{"compound": "Zr₅Ge₃", "space_group": "P6₃/mcm", "method": "MS2", "mean atomic volume [A^3/atom]": 20}
{"compound": "EuSe₂", "space_group": "I4/mcm", "measured": "a = 6.396, c = 7.859 Å (tetragonal, single crystal, 273 K, single-crystal X-ray diffraction)", "method": "r²SCAN+rVV10", "cell length a [angstrom]": 6.342, "c-axis length [angstrom]": 7.621}
{"compound": "α-CsCl", "space_group": "Pm3̄m", "system": "on the r2SCAN+rVV10 structure", "measured": "band gap = 8.3 eV (CsCl type, mostly low-temperature values)", "method": "QSGW", "theoretical min. direct gap [eV]": 9.45}
{"compound": "Na₃MoO₄Cl", "space_group": "P4/nmm", "measured": "volume = 16.66 Å³/atom (296 K, diffraction)", "method": "optB86b-vdW", "mean atomic volume [A^3/atom]": 17}
{"compound": "NaCl-type YbSe", "method": "rev-vdW-DF2", "shear modulus of a randomly oriented polycrystal [GPa]": 42.2, "Young's modulus of a randomly oriented polycrystal [GPa]": 101, "orientation-averaged Poisson's ratio": 0.199, "C11 [GPa]": 150, "C12 [GPa]": 8.7, "C13 [GPa]": 8.7}
{"compound": "CaTa4O11", "space_group": "P6322", "measured": "a = 6.23, c = 12.22 Å (calciotantite)", "method": "GGA-PBEsol", "cell length a [angstrom]": 6.203, "c-axis length [angstrom]": 12.295}
{"compound": "TlCl", "space_group": "Pm-3m", "measured": "volume = 29.68 Å³/atom (diffraction)", "method": "optB88-vdW", "mean atomic volume [A^3/atom]": 28}
{"compound": "B2 ScIr", "space_group": "Pm-3m", "measured": "formation enthalpy = -180 kJ/mol (give or take 0.031, by direct synthesis calorimetry)", "method": "PET-OMATPES (a learned potential that was trained on r²SCAN), at its own relaxed structure and not DFT's", "formation energy from the elements [eV atom⁻¹]": -1.1}
{"compound": "pyrite CoS₂", "measured": "formation enthalpy = -153.13 kJ/mol (298 K)", "method": "GGA-PBE", "formation energy from the elements [eV atom⁻¹]": -0.4}
{"compound": "Pd₂ZrIn", "space_group": "Fm3̄m", "measured": "a = 6.536 Å (polycrystal, powder XRD)", "method": "vdW-DF-cx", "cell length a [angstrom]": 6.543}
{"compound": "L21 Cu₂MnAl", "method": "r²SCAN+D3", "formation energy from the elements [eV atom⁻¹]": -0.2}
{"compound": "CsLu₇S₁₁", "space_group": "Cmce", "measured": "a = 15.228, b = 13.357, c = 18.777 Å (293 K, diffraction, on the paper's own axes)", "method": "r²SCAN", "cell length a [angstrom]": 15.274, "length of lattice vector b [angstrom]": 13.357, "c-axis length [angstrom]": 18.795}